First-principles data

- BeZnTe2 (#122): HSE06 magnetic moment 0.00 μ_B/atom
- NiThSb (#62): r2SCAN V/N 22.9 Å³ per atom
- SnCs2O3 (#63): the study of doping limits (r²SCAN, against HSE06's band edges) p-type doping limit above the VBM 0.83 eV, depth of the n-type pinning level below the bottom of the conduction band 0.22 eV
- Sn4Hg3Ag3O12 (#189): r2SCAN magnetic moment 0.00 μ_B/atom
- Pd2CuAg5 (P4/mmm): r2SCAN magnetic moment 0.00 μ_B/atom
- NiCaO3 (#182): r²SCAN+U magnetic moment 0.00 μ_B/atom
- NbPbSe2 (#187): r²SCAN+rVV10 V/N 24.2 Å³ per atom
- antiperovskite Li3OBr (#221): r2SCAN theoretical band gap E_g 5.17 eV
- cubic pyrochlore Y2Ge2O7: LDA density 6.10 g/cm³
- IrRh3Ba2 (#166): r2SCAN V/N 20.3 Å³ per atom
- Ti2Sm2O7 (#227): HSE06 (remark: 4f levels left out) theoretical band gap E_g 4.49 eV [experimental value: optical gap = 3.8 eV (pyrochlore, powder, 298 K, direct, UV-visible absorption Tauc plot)]
- Ti2InB2 (P-6m2), face: (0 0 1): PBE, with faces that PET-OMat relaxed and DFT didn't nanoparticle formation energy at a size of 5 nm, from slabs relaxed only with a machine-learned interatomic potential -0.555 eV atom⁻¹
- Pt4CsP (#123): r2SCAN magnetic moment 0.00 μ_B/atom
- AcB3O6 (#15): r2SCAN theoretical band gap E_g 6.09 eV
- 10^19 cm⁻³ Ta-doped WS2 from growth at 900 °C and anion share 0: HSE06 defect energies in mass action (remark: an upper limit) log10 of the compensating charge concentration in cm⁻³ 12
- ordered GeTe0.5Se0.5S(20-1) slab (#5): r²SCAN+rVV10 specific surface energy 0.59 J/m^2
- Zr3Ca2S8 (#166): PBEsol density 3.31 g/cm³
- N2/NaF(001) adsorption system at a substrate strain of −1%: PBE-D3 distance from the adsorption site 2.68 Å, vacuum level shift -0.029 eV
- ScInP2O8 (#119): r2SCAN Wulff-averaged surface energy 0.86 J/m^2, dominant facet family's share of the equilibrium crystal shape (ECS) area 63 %, particle flatness (Wulff model) 1, Wulff shape elongation 1.72, Wulff shape sphericity Ψ 0.85, energy of formation for a particle 5 nanometres in size -2.609 eV atom⁻¹
- CN-terminated Si-face 3C-SiC(111) under −2.3% strain: PBEsol (remark: counted from the hydrogen-terminated face) surface stress change -3.69 N/m
- SiO2: α-quartz with 1 Ge and 3 O added, and 1 Si removed, structure af07ec: r2SCAN ΔE vs. initial structure -1.07 eV
- c-GaN with 10^15.8 cm⁻³ of Mg incorporated during growth (860 °C, anion share 1, 10^0 bar hydrogen) and a subsequent anneal at 860 °C: r²SCAN (remark: hydrogen from H2 or its compound with the anion, whichever gives it the lower chemical potential) Fermi energy ε_F at a temperature of 300 K 0.250 eV, acceptor level above the valence band maximum 0.127 eV
- Pt3Sn/Ru/Pt(111) heterostructure subjected to −1% strain at T = 150 °C: PBE energy change of the most favourable swap with the second atomic layer 0.55 eV, adsorption energy of CO -1.11 eV, C–O stretching frequency of atop CO 2056 1/cm
- EuSiF6 (#166): r2SCAN (remark: the magnetic order is undecided) magnetic moment 0.88 μ_B/atom
- Zr6N7 (C2/m): r2SCAN enthalpy of formation -1.72 eV atom⁻¹
- alpha-GaLiO2 (#166): HSE06 theoretical direct band gap 6.12 eV [experimental value: GaLiO2 (Pna21): band gap = 5.6 eV (powder, optical band gap)]
- NiCaGe3(100) slab (#107), no spin: r²SCAN+rVV10 specific surface energy 0.98 J/m^2
- CdNd4S5F4 (#129): PBEsol V/N 17.9 Å³ per atom
- Al2NpSi2 (#164): r2SCAN largest local moment 3.70 Bohr magnetons, magnitude of the spin polarization at the Fermi level 27 %
- Hg4Nb2Ta8C5 (#166): r2SCAN V/N 15.9 Å³ per atom
- SnInF3 (#148): optB86b-vdW density 4.43 g/cm³, formation energy with respect to competing phases 75 meV per atom
- HfAs2 (#62): r2SCAN V/N 18.8 Å³ per atom